Calculated properties

monoclinic Sn5Cu6 / r²SCAN, at 300 K with vibrations / equilibrium volume at 300 K (r2SCAN + phonons) 17.96 Å³ per atom; vs experiment: volume = 17.78 Å³/atom (diffraction)
Al2ZnGeN4 (space group No. 121) / r²SCAN+rVV10, at 300 K with vibrations / equilibrium volume at 300 K (r2SCAN + phonons) 10.90 Å³ per atom